Calculated properties

A Cd substitutional on Al in monoclinic Cu2GaAlO4 (space group C2/m, No. 12) (1-in-4 doping, with +2.4% equibiaxial strain parallel to (10-10)) was studied in PBEsol, where its a equals 5.120 Å, its lattice constant b equals 2.979 Å, its unit cell dimension c equals 11.62 Å, its doped-site bond distance d_avg, averaged over the 6 nearest neighbours equals 2.173 Å and its relative change in volume per atom equals 3.210 %. A Sn substitutional on Al (site 1 of 2) in monoclinic ordered In0.4Al0.6As (space group C2, No. 5) (1 out of 9) was studied in PBE, where its a equals 13.28 Å, its lattice constant b equals 5.959 Å, its unit cell dimension c equals 9.394 Å, its doped-site bond distance d_avg, averaged over the 4 nearest neighbours equals 2.704 Å and its relative change in volume per atom equals 2.737 %. Within r2SCAN+D3(BJ), a Cl substitutional on S (site 1 of 2) in trigonal Mo4S2Se5Te (space group P3m1, No. 156) (1 out of 6) is found to have an a of 3.303 Å, a unit cell dimension c of 25.91 Å, a doped-site bond distance d_avg, averaged over the 3 nearest neighbours of 2.535 Å and a relative change in volume per atom of 0.190 %. Within PBEsol, a Ge substitutional on Al (site 1 of 3) in monoclinic NiAl5 (space group C2/m, No. 12) (+4.5% biaxial strain in the (001) plane (cubic {111}), 20% Ge substitution) is found to have an a of 4.926 Å, a lattice constant b of 8.696 Å, a unit cell dimension c of 4.608 Å, a doped-site bond distance d_avg, averaged over the 12 nearest neighbours of 2.823 Å and a relative change in volume per atom of 0.298 %. An As substitutional on S in rhombohedral KYS2 (space group R-3m, No. 166) (12.5% As-doped) was studied in PBE, where its a equals 4.062 Å, its unit cell dimension c equals 22.44 Å, its doped-site bond distance d_avg, averaged over the 3 nearest neighbours equals 2.900 Å and its relative change in volume per atom equals 2.078 %. Cl substituting for Se (next to 6 Pb) in SnPb3Se4 (space group Pm-3m) (6.25% Cl) was studied in PBEsol, where its a equals 6.074 Å, its doped-site bond distance d_avg, averaged over the 6 nearest neighbours equals 3.112 Å and its relative change in volume per atom equals 0.294 %. Within PBEsol, a B substitutional on Ge (next to 1 Ge and 3 Si) in hexagonal ordered Ge0.75Si0.25 (space group P63mc, No. 186) (1-in-24 doping, with -1.6% equibiaxial strain parallel to (0001)) is found to have an a of 3.903 Å, a unit cell dimension c of 12.92 Å, a doped-site bond distance d_avg, averaged over the 4 nearest neighbours of 2.120 Å and a relative change in volume per atom of -1.128 %. An In substitutional on Cd in greenockite (CdS) (1-in-18 doping, with -0.8% equibiaxial strain parallel to (0001)) was studied in PBE, where its a equals 4.167 Å, its unit cell dimension c equals 6.937 Å, its doped-site bond distance d_avg, averaged over the 4 nearest neighbours equals 2.572 Å and its relative change in volume per atom equals 0.775 %. orthorhombic NiP (space group Pbca, No. 61) was studied in PBEsol, where its a equals 4.795 Å, its lattice constant b equals 6.876 Å, its unit cell dimension c equals 5.947 Å, its density ρ equals 6.075 g/cm³, its mean nearest-neighbour distance equals 2.220 Å and its minimum distance between any two atoms equals 2.220 Å. Experimentally, NiP (Pbca) has a = 4.881, b = 6.89, c = 6.05 Å (diffraction, on the paper's own axes). A Ga substitutional on Sn (site 2 of 2) in monoclinic HfSn3O8 (space group P2/m, No. 10) (1 out of 6) was studied in PBEsol, where its a equals 4.769 Å, its lattice constant b equals 3.180 Å, its unit cell dimension c equals 9.548 Å, its doped-site bond distance d_avg, averaged over the 6 nearest neighbours equals 2.011 Å and its relative change in volume per atom equals -1.553 %. monoclinic Be3ZnO3Se (space group Pm, No. 6) was studied in PBEsol, where its a equals 5.156 Å, its lattice constant b equals 3.132 Å and its unit cell dimension c equals 5.395 Å. A Si substitutional on P (site 2 of 4) in monoclinic AlIn2GaP4 (space group Pm, No. 6) (12.5% Si-doped) was studied in r²SCAN, where its a equals 6.678 Å, its lattice constant b equals 4.004 Å, its unit cell dimension c equals 6.946 Å, its doped-site bond distance d_avg, averaged over the 4 nearest neighbours equals 2.503 Å and its relative change in volume per atom equals 1.258 %.